formula & space group & functional & remark & result & measured \\
\hline
Bi$_2$AuY$_6$ & P$\bar{6}$2m & r²SCAN+rVV10 & - & number of 4d electrons per yttrium atom in filled states 2.1; yttrium 4d band centre (filled states only, Fermi level at zero) -1.84 eV; number of 5d electrons per gold atom in filled states 9.4; gold 5d band centre (filled states only, Fermi level at zero) -5.22 eV; number of 6s electrons per bismuth atom in filled states 1.6; bismuth 6s band centre (filled states only, Fermi level at zero) -11.54 eV & - \\
IrNi$_3$B$_2$ & C2/m & DFT (r2SCAN) & - & reflectance at 450 nm 48 %; reflectance at 550 nm 51 %; reflectance at 633 nm 56 %; reflectance at 650 nm 57 % & - \\
MnLaSi$_2$ & Pnma & DFT (r2SCAN) & - & Mn quadrupolar coupling constant C$_Q$ (absolute value) 21.3 MHz; frequency of the uppermost Mn NQR line 6.11 MHz & - \\
AuNb$_2$Ta$_8$ & C2/m & DFT (r2SCAN) & - & mean atoms-in-molecules (AIM) basin volume for Ta 17.6 Å³; mean atoms-in-molecules (AIM) basin volume for Nb 16.6 Å³; mean atoms-in-molecules (AIM) basin volume for Au 22.4 Å³ & - \\
La2MgAl2 & Cmmm & DFT (r2SCAN) & - & cell volume per atom 27.8 Å^3/atom & - \\
PuPaRb$_2$O$_6$ & P4/mmm & DFT (r2SCAN) & - & distance between the nearest plutonium and oxygen atoms 2.14 Å; distance between the nearest protactinium and oxygen atoms 2.17 Å; distance between the nearest rubidium and oxygen atoms 3.03 Å & - \\
Na2PuO4 & Pbam & DFT (r2SCAN) & - & magnitude of m$_s$(Pu) with SOC 1.71 Bohr magnetons; total spin magnetic moment with spin-orbit coupling 1.87 μB per formula unit & - \\
Cu$_4$La$_3$As$_4$O$_2$ & I4/mmm & DFT (r2SCAN) & - & interband contribution to ε$_2$ at 3 eV 12; interband contribution to ε$_2$ at 5 eV 6.4 & - \\
MoTa$_2$Ti$_6$ & P$\bar{3}$ & DFT (r2SCAN) & - & stiffness coefficient c$_{11}$ 215 GPa; stiffness coefficient c$_{12}$ 135 GPa; stiffness coefficient c$_{13}$ 77.8 GPa; stiffness coefficient c$_{33}$ 278 GPa; stiffness coefficient c$_{44}$ 40.1 GPa; stiffness coefficient c$_{14}$ -4.1 GPa & - \\
CuPdLa$_2$Ge$_2$ & P$\bar{6}$m2 & DFT (r2SCAN) & - & CIELAB lightness L* 67; CIE a* 15; b* value 0.00; CIELAB chroma C* 15 & - \\
Ba2LaIr & R3m & DFT (r2SCAN) & - & interband contribution to ε$_2$ at 3 eV 8.1; interband contribution to ε$_2$ at 5 eV 3.6 & - \\
Co$_8$VZr$_3$ & R3m & DFT (r2SCAN) & - & ρ$_{calc}$ 8.18 g/cm^3 & - \\
Ga$_3$Ni$_{12}$Fe & P4/mmm & DFT (r2SCAN) & - & Fe-site V$_{zz}$ 0.55 ×10²¹ V/m²; asymmetry parameter of the electric field gradient at Fe 0.00 & - \\
InYLi$_2$S$_4$ & P2/m & DFT (r2SCAN) & - & calculated direct gap E$_g$^dir 2.06 eV & - \\
InY$_6$Si$_2$Se$_3$ & C2/m & r²SCAN+rVV10 & - & number of 3p electrons per silicon atom in filled states 3.2; silicon 3p band centre (filled states only, Fermi level at zero) -1.69 eV; number of 4p electrons per selenium atom in filled states 4.6; selenium 4p band centre (filled states only, Fermi level at zero) -4.38 eV & - \\
MoHf$_2$CeO$_8$ & Cmmm & r²SCAN+U & - & number of 5d electrons per cerium atom in filled states 1.4; occupied Ce 5d band center relative to the valence band maximum -4.30 eV; number of 4f electrons per cerium atom in filled states 0.9; occupied Ce 4f band center relative to the valence band maximum -2.40 eV; number of 5d electrons per hafnium atom in filled states 1.6; occupied Hf 5d band center relative to the valence band maximum -4.38 eV & - \\
V$_2$NpLi$_3$Se$_6$ & P$\bar{1}$ & DFT (r2SCAN) & - & E$_f$ -1.37 eV/atom & - \\
Ni$_2$TiSc$_2$ & Immm & DFT (r2SCAN) & - & smallest nickel–nickel separation d$_{min}$ 2.37 Å; distance between the nearest titanium and nickel atoms 2.45 Å; distance between the nearest scandium and nickel atoms 2.77 Å & - \\
ZnSr$_2$Ba$_2$ & I4/mmm & DFT (r2SCAN) & metallic, and in good metals electrons carry most of the heat & Pugh ratio (K/G) 1.60; longitudinal wave velocity 2.71 km/s; v$_t$ 1.58 km/s; average sound velocity 1.75 km/s; Debye temp. 142 K; amorphous limit of the lattice thermal conductivity 0.24 W/(m·K) & - \\
LiVO$_8$I$_2$ & P2$_1$/c & DFT (r2SCAN) & - & effective mass m$_n$* for electrons 21° away from [101] 1.7 m_0; electron effective mass along [10$\bar{1}$] 7.0 m_0; electron effective mass along the b axis 20 m_0 & - \\
C$_{11}$H$_{18}$N$_2$Sn & P$\bar{1}$ & r²SCAN+rVV10 & - & E$_f$ -0.07 eV/atom & - \\
Ti$_4$CNS$_2$ & P$\bar{3}$m1 & DFT (r2SCAN) & - & interband contribution to ε$_2$ at 0.5 eV 31; interband contribution to ε$_2$ at 0.75 eV 38; interband contribution to ε$_2$ at 1 eV 35; interband contribution to ε$_2$ at 1.25 eV 28; interband contribution to ε$_2$ at 1.5 eV 22; interband contribution to ε$_2$ at 2 eV 15 & - \\
AgAu$_2$Sb & P4/mmm & DFT (r2SCAN) & - & smallest gold–gold separation d$_{min}$ 2.80 Å; distance between the nearest silver and antimony atoms 2.90 Å & - \\
WPt12Cu3 & P4/mmm & DFT (r2SCAN) & - & ρλ product along the least favorable axis 20.0 ×10⁻¹⁶ Ω m² & - \\
Cs2TeI4Br2 & I4/mmm & hybrid DFT (HSE06) & - & calculated bandgap energy 1.85 eV & - \\
PtPdRhMo & P4mm & DFT (r2SCAN) & - & abs. cross section per particle volume (small sphere in water, 400–700 nm) 8.4 μm²/μm³; abs. cross section per particle volume (small sphere in water, 700–1350 nm) 2.8 μm²/μm³ & - \\
MnCaO$_3$ & Cmcm & hybrid DFT (HSE06) & - & calculated bandgap energy 2.73 eV & MnCaO3 (Pnma): optical gap 1.55 eV (at room temperature, from the onset of optical conductivity) \\
AgPtLa$_6$ & I4/mmm & DFT (r2SCAN) & - & density of states at the Fermi energy including spin-orbit interaction 1.01 per eV per atom & - \\
RuLiCsF$_6$ & P312 & DFT (r2SCAN) & - & absolute VBM↑–VBM↓ separation 0.76 eV & - \\
C$_3$H$_7$O$_8$Yb & P$\bar{1}$ & r²SCAN+rVV10 shifted to the HSE06 gap & - & n(0) 1.53; electronic contribution to the dielectric constant 2.35; index of refraction at 589 nm 1.54; Δn (long-wavelength limit) 0.175; birefringence at 589 nm 0.183; ν$_d$ 77 & - \\
SnZr$_3$O & Cmcm & DFT (r2SCAN) & - & stiffness coefficient c$_{11}$ 169 GPa; stiffness coefficient c$_{12}$ 126 GPa; stiffness coefficient c$_{13}$ 135 GPa; stiffness coefficient c$_{22}$ 192 GPa; stiffness coefficient c$_{23}$ 96.5 GPa; stiffness coefficient c$_{33}$ 236 GPa & - \\
Hf$_2$Tb$_2$O$_5$S$_2$ & I4/mmm & DFT (r2SCAN) & - & m* of holes parallel to the (001) plane 0.51 m_0 & - \\